How well do first-principles methods describe Pb(VO)2(PO4)2 (P21/c)?

Volume: calculated: r²SCAN+U 12.62 Å³/atom | expt.: 12.56 Å³/atom (diffraction)